Computed values

DFT-PBEsol run on Sb2S (No. 64), P = 2 GPa finished: volume = 23.7 Å³/atom
DFT-PBE run on CoTi2Si (No. 216), (001) in-plane biaxial strain of +2% finished: volume = 13.9 Å³/atom
DFT-PBEsol run on Ru2CoHf3B3 (No. 38), (100) in-plane biaxial strain of -1% finished: volume = 12.2 Å³/atom
DFT-PBEsol run on ScMgSe2I (No. 10) finished: volume = 27.2 Å³/atom
PET-OMat-S (machine-learned potential) run on NbLiNCl (No. 187) finished: volume = 13.6 Å³/atom
DFT-r2SCAN run on ordered W0.75Mo0.25Se3 (No. 75) finished: volume = 30.0 Å³/atom
SevenNet-0 (machine-learned potential) run on Pd6GeSi2 (P-62m), +0.5% uniaxial strain along [11-20] finished: volume = 15.0 Å³/atom
DFT-r2SCAN run on K3Sb (No. 194) finished: volume = 43.0 Å³/atom [expt.: volume = 42.02 Å³/atom (diffraction)]